First-principles data

According to HLE17, HgZn4S5 in I-4 (ε_biax = +0.8% in the (001) plane) has a calculated band-gap energy of 2.40 eV.

According to HSE06, LaCoP in I4_1md (ε_biax = +1.6% in the (001) plane) has an average volume per atom of 18.9 Å³/atom.

At the HSE06+D3(BJ) level, LiS8 in P-1 (under an applied pressure of 1.5 GPa) (remark: without LO-TO splitting) shows a highest optical phonon frequency at Γ of 746 cm-1.

According to LDA, tantalum monosulfide in P6_3/mmc has a formation enthalpy of -0.97 eV/atom.

At the LDA level, HfSnO4 in Cmmm shows an average volume per atom of 12.0 Å³/atom.

At the r2SCAN level, Li2GeSe3 in Imm2 (ε_biax = -1% in the (001) plane) shows an average volume per atom of 23.4 Å³/atom.

At the r2SCAN level, Na2TeCl4I2 in I4/m shows a calculated band-gap energy of 1.38 eV.

According to AM05, half-Heusler TiIrSb (+2.4% axial strain in the [110] direction) has a total energy per atom referenced to zero strain of 6.287 meV atom⁻¹ and a uniaxial tensile stress (negative in compression) of 4.539 GPa.

According to r2SCAN, In2Al4P3Bi3 in P3m1 has a mass per unit volume of 5.279 g/cc, an average distance from each atom to its closest neighbor of 2.525 Å, a lattice parameter a of 4.263 Å, a c of 21.13 Å and a mean bond length between the Bi site and its 4 nearest neighbours of 2.746 Å.

At the PBEsol level, Ru4Al3Sn in Pmmm shows a lowest zone-center optical phonon frequency (negative if imaginary) of 93.63 cm-1, a λ of 0.339 and an electron MFP at 300 K of 8.227 nm.

According to LDA, Co3Ni in Pm-3m (at 6 GPa) has a lowest zone-center optical phonon frequency (negative if imaginary) of 204.3 cm-1.

According to HSE06, KTlSr2Br6 in R3 (remark: without LO-TO splitting) has a highest optical phonon frequency at Γ of 140 cm-1.

According to EV93, Ba4RhAsCl2 in P2/m has an electron effective mass of 0.59 m_e.

According to PBEsol, NbNi2 in C2/m has a mass per unit volume of 9.218 g/cc, an average distance from each atom to its closest neighbor of 2.558 Å and a mean interatomic distance between nickel and its 12 nearest neighbouring atoms of 2.613 Å.

At the PBEsol level, fluorite-type barium bromide in Fm-3m (remark: without LO-TO splitting) shows a highest optical phonon frequency at Γ of 105 cm-1.

According to HSE06, TiMoNi in I4mm has a calculated band-gap energy of 0.00 eV.

According to PBEsol, Ba4Te3O in Pm-3m has an average volume per atom of 38.1 Å³/atom.

According to HSE06, CaBiSe3 in C2/m (on the lattice of BaBiSe3) has a calculated lowest direct band-gap energy E_dir of 1.679 eV.

At the r2SCAN level, Rb2PbSe2O8 in R-3m (in the K2PbSe2O8 lattice) (remark: without LO-TO splitting) shows a highest optical phonon frequency at Γ of 921 cm-1.

According to PET-OMat-S (machine-learned potential), Zr3Cu3SiGe2 in P-62m has an elastic stiffness coefficient c44 of 101.9 GPa, a ν_VRH of 0.301, a polycrystalline longitudinal sound velocity of 5.319 km/s, a transverse wave speed cT in a polycrystalline solid of 2.838 km/s and a Debye temperature derived from elastic moduli of 373.0 K.

At the PBEsol level, BaSr2Bi2 in P-3m1 (on the lattice of BaSr2Sb2) (remark: without LO-TO splitting) shows a highest optical phonon frequency at Γ of 122 cm-1.

At the PBEsol level, rock-salt ScN in Fm-3m (remark: without LO-TO splitting) shows a highest optical phonon frequency at Γ of 305 cm-1. In experiments on ScN (Fm-3m), the highest zone-centre phonon is 340.7 cm⁻¹ (film, spectroscopic ellipsometry).

According to HSE06, B27 titanium monosilicide (ε_biax = +0.8% in the (100) plane) has a lowest zone-center optical phonon frequency (negative if imaginary) of 175.4 cm-1.

According to sX-LDA, ZrAgGa2 in P4/mmm (-1.5% biaxial strain in the (001) plane) has a density of electronic states g(E) within roughly 0.2 eV on either side of the Fermi level of 0.285 states/eV per atom and an avg. Fermi velocity vF of 7.510 10⁵ m/s.

According to B3LYP+SOC, Ag2CdSiSe4 in I-42m (+1% uniaxial strain along [001], other dimensions held) (remark: without LO-TO splitting) has a highest optical phonon frequency at Γ of 390 cm-1.

According to r2SCANh, SnSi3 in P3m1 (under an applied pressure of 1 GPa) has a calculated lowest direct band-gap energy E_dir of 0.845 eV.

According to MS-PBEl, LaYSbSe in P2/m has a density of electronic states g(E) within roughly 0.4 eV on either side of the Fermi level of 0.413 states/eV per atom and an energy relative to the composition-weighted average of La2SbSe and Y2SbSe in their R-3m forms of 29.59 meV atom⁻¹.

At the r2SCAN level, Ti2Pd3 in C2/m shows a mass per unit volume of 9.044 g/cc, an average distance from each atom to its closest neighbor of 2.663 Å, a lattice parameter a of 8.768 Å, a unit-cell parameter b of 3.767 Å, a c of 6.236 Å and an interaxial angle β in the conventional cell of 132.3 deg.

At the PBEsol level, Al5BN6 in P31m (+2% uniaxial strain along [0001]) (remark: without LO-TO splitting) shows a highest optical phonon frequency at Γ of 790 cm-1.

According to PET-OMAD-S (machine-learned potential), YCu3P2 in P-3m1 has an elastic stiffness coefficient c11 of 213.2 GPa, an elastic stiffness coefficient c12 of 104.0 GPa, an elastic stiffness coefficient c13 of 69.97 GPa, an elastic stiffness coefficient c33 of 155.6 GPa and an elastic stiffness coefficient c44 of 21.88 GPa.

According to rVV10, NiAgC4N4 in Cmcm (remark: without LO-TO splitting) has a highest optical phonon frequency at Γ of 2180 cm-1.

At the MACE-MPA-0 (machine-learned potential) level, Cs2TaOBrCl4 in I4mm shows a formation enthalpy of -1.97 eV/atom.